Calculated properties

YInSe3 (Pnma) / hybrid DFT (HSE06) / calculated energy gap: 1.2 eV
CuMnRbS₂ (I4̄m2) / DFT (r2SCAN) / net magnetic moment μ: 0.0 Bohr magnetons per atom
ordered In₀.₅Al₀.₅Sb (P4̄m2) / AMSET without the carriers' screening of phonons (r²SCAN's bands fitted to HSE06's, with spin-orbit coupling) / Seebeck coefficient calculated with AMSET at 900 K and an electron concentration of 10¹⁹ cm⁻³: -305 μV K⁻¹ / polar optical phonon scattering rate of electrons in the pure crystal at 900 K: 26.9 per ps
Y2Ge3 (Immm), (010) surface / DFT (r2SCAN) / surface energy σ: 0.9 J m⁻²
NaNb₃O₆ (100) (Immm) / DFT (r2SCAN) / workfunction: 3.7 eV
Ag3AsSe4 (Pmn21) / DD-r²SCANH with spin-orbit coupling / difference between the lowest direct and fundamental band gaps (E_dir − E_g) in DD-r2SCANH: 0.00 eV
KLiZn3O4 (Cm) / hybrid DFT (HSE06) / HSE06 conduction-band complexity factor: 1 / m_e* (HSE06, lightest direction): 0.33 m_e / HSE06 conduction-band effective mass in the heavy-mass direction: 0.40 m_e / assured HSE06 conduction-band complexity factor: 0.98 / assured HSE06 electron DOS effective mass: 0.35 m_e / HSE06 minimum same-k energy spacing from the lowest conduction band to the next near the conduction band minimum (up to 5 eV): 4.22 eV
Zr2Co3Ge4 (Cmce) / DFT (r2SCAN) / formation enthalpy: -0.5 eV/atom
AlPd₆Y₁₂ (Im3̄) / DFT (r2SCAN) / volume per atom: 26 Å³/atom
arsenopyrite (AsFeS) / r²SCAN+rVV10 / formation enthalpy: -0.4 eV/atom
OSSb₂Se (100) (C2/m) / r²SCAN+rVV10 / ionisation energy: 5.3 eV
RuSn4 (Ccce) / DFT-PBEsol / net magnetic moment μ: 0.0 Bohr magnetons per atom
Ti2Ga3 (P4/m) / r²SCAN, from the Fermi surface / average plasma frequency: 3.59 eV
ZrVO4 (P2/c) / r²SCAN, with HSE06's ε∞ / highest Γ-point phonon frequency including LO–TO splitting: 849 cm-1 / largest principal refractive index: 2.45
Mn2Rh (I4/mmm) / DFT (r2SCAN) / theoretical density: 8.36 g/cm³ / E_compound − E_competing phases: -41 meV/atom / atomisation energy per atom: 4.37 eV/atom / DOS at the Fermi level: 0.20 per eV per atom
CoPV (210) (Pnma) / DFT (r2SCAN) / workfunction: 4.5 eV
Fe₃Pd₁₃ (100) (Amm2) / DFT (r2SCAN) / surface energy σ: 1.8 J m⁻²
Ag2BeSiTe4 (I-4) / derived from AMSET without the carriers' screening of phonons (r²SCAN's bands fitted to HSE06's, with spin-orbit coupling), and from the phonons' Boltzmann equation (r²SCAN) / peak p-type ZT at 900 K with the lattice thermal conductivity scaled from 300 K: 1.751
Al₈LiMn₂ (Cm) / DFT (r2SCAN) / theoretical density: 3.39 g/cm³ / E_compound − E_competing phases: 40 meV/atom / atomisation energy per atom: 3.51 eV/atom / DOS at the Fermi level: 0.44 per eV per atom
CaCu6O8 (Fm-3m), temperature: 300, mass of: Ca, mass: 157.2 / Boltzmann equation in r²SCAN+U, with Ca's mass set to 157.2 / r2SCAN+U BTE mode-averaged phonon linewidth normalized by frequency at 300 K with mass substitution on one element: 0.86 % / relative coherence contribution to the lattice thermal conductivity at 300 K (BTE, r2SCAN+U, mass of one element modified): 1.87 % / τ_4ph⁻¹/τ_tot⁻¹ of heat-carrying modes (300 K, BTE, r²SCAN+U, modified mass for one element): 3.3 % / phonon mean free path at 50% cumulative lattice thermal conductivity at 300 K (BTE, r2SCAN+U, one element's mass changed): 94.4 nm
LiScO2 (I41/amd) / DFT (r2SCAN) / theoretical density: 3.44 g/cm³ / E_compound − E_competing phases: -67 meV/atom / atomisation energy per atom: 6.07 eV/atom
Rb2NdP5O15 (Cc) / DFT (r2SCAN) / formation enthalpy: -2.6 eV/atom
Y5SbSe4 (Immm) / r²SCAN+rVV10 / formation enthalpy: -1.9 eV/atom
ordered Mg₀.₈Zn₀.₂Se (R3m), temperature: 300 / DFT-PBEsol / lattice thermal conductivity along the most conductive direction at 300 K from the Boltzmann transport equation with PBEsol: 11.44 W/m-K / average κ_L at 300 K without isotope scattering (PBEsol, phonon BTE): 11.07 W/m-K / relative contribution of four-phonon processes to the scattering of heat-carrying modes at 300 K, from the Boltzmann transport equation with the PBEsol functional: 18.3 % / Λ_50 (PBEsol phonon BTE, 300 K): 61.6 nm / PBEsol lattice thermal conductivity κ_a at T = 300 K from the Peierls–Boltzmann equation: 11.44 W/m-K / lattice thermal conductivity along the b axis at 300 K from the Boltzmann transport equation with PBEsol: 11.44 W/m-K
BaIr2Ga2 (P4/nmm) / DFT (r2SCAN) / theoretical density: 10.92 g/cm³ / E_compound − E_competing phases: 116 meV/atom / atomisation energy per atom: 4.92 eV/atom / DOS at the Fermi level: 0.45 per eV per atom
Gd₃O₆Sc (R3̄) / hybrid DFT (HSE06) / calculated direct band gap: 5.94 eV
Ho₂Sc₃Se₆ (C2/m) / r²SCAN with the coupling to phonons / electronic specific heat coefficient γ calculated with r2SCAN: 17.15 mJ/(mol K²)
B2 AuCd / DFT (r2SCAN) / formation enthalpy: -0.2 eV/atom [measured: formation enthalpy = -37.8 kJ/mol, or -0.196 eV/atom]
BaNb₅O₈ (P4/m) / DFT (r2SCAN) / defect-free London length λ_L calculated with r2SCAN, including the spin-orbit correction if any: 100 nm / r2SCAN superconducting coherence length in the clean limit, including any spin-orbit correction: 1483 nm / r2SCAN λ⟨ω²⟩ with spin-orbit correction where applied: 385 meV² / logarithmic average phonon frequency ω_log in r2SCAN, including any spin-orbit correction: 23.7 meV
Cr₂O₈PbSe (Cmmm), temperature: 300, mass of: Se, mass: 127.6 / Boltzmann equation in r²SCAN+U, with Se's mass set to 127.6 (remark: without scattering by spins) / b-axis lattice thermal conductivity κ_l at T = 300 K from Boltzmann transport theory in r2SCAN+U, with one element assigned a different mass: 12.45 W/m-K / κ_ph ∥ c (300 K, phonon BTE, r2SCAN+U, mass of one atomic species changed): 18.62 W/m-K
HgO₄S (Pmn2₁) / hybrid DFT (HSE06) / calculated direct band gap: 3.78 eV
Ca₃O₇Ti₂ (Cmc2₁) / Boltzmann equation in r²SCAN / off-diagonal fraction κ_OD/κ_L at 300 K (BTE, r2SCAN): 31.91 % / highest-to-lowest directional ratio of lattice thermal conductivity κ_l at 300 K obtained by solving the BTE with r2SCAN force constants: 1.09 / lattice thermal conductivity along the least conductive direction at 300 K (r2SCAN): 3.32 W/m-K / average phonon broadening relative to mode frequency at 300 K from the BTE with the r2SCAN functional: 3.78 % / lattice thermal conductivity (κ_xx + κ_yy + κ_zz)/3 at 300 K (r2SCAN, BTE): 3.50 W/m-K